Simulation summary

1. CoB (cobalt boride) (space group No. 63): rev-vdW-DF2 cell volume per atom 7.8 Å3/atom [experiment: CoB (Pnma): volume 7.86 Å³/atom (diffraction)]
2. Na3SbO4 (space group I-43m): r²SCAN mass per unit volume 3.982 g/cm^3, average nearest-neighbor distance 2.102 Å, lattice parameter a 5.967 Å, mean radius of the first coordination shell around the oxygen site 1.898 Å
3. scheelite-type ThGeO4, (001) in-plane biaxial strain of +1.5%, no out-of-plane cell relaxation: r²SCAN lowest Γ-point phonon frequency excluding acoustic modes (imaginary reported as negative) 108.8 cm⁻¹, mean clamped-ion dielectric constant 4.127, mean long-wavelength refractive index 2.031, optical birefringence (extraordinary minus ordinary) -0.011 [experiment: unstrained ThGeO4 (I41/amd): refractive index 1.954 (at 589 nm, along c, polarizing microscope)]
4. PdCo5 intermetallic (space group No. 187), under biaxial strain of -2.4% in the (11-20) plane: LDA density of electronic states g(E) within roughly 0.2 eV on either side of the Fermi level 0.924 states/eV per atom, near-EF spin polarization -60.62 %, largest single-site spin moment (m_max) 1.672 μB
5. Fe4GeSi3 (space group No. 146), under biaxial strain of +2% in the (0001) plane: PBEsol cell volume per atom 11.5 Å3/atom
6. B1 NaI, under biaxial strain of +0.5% in the (111) plane: PBE CBM effective mass 0.28 m_0
7. CdZn2Te3 (cadmium zinc telluride) (space group No. 186): PBE0@PBE computed smallest direct gap 2.449 eV
8. GeSi3 (space group No. 115), under biaxial strain of +3.6% in the (100) plane: PBEsol cell volume per atom 21.8 Å3/atom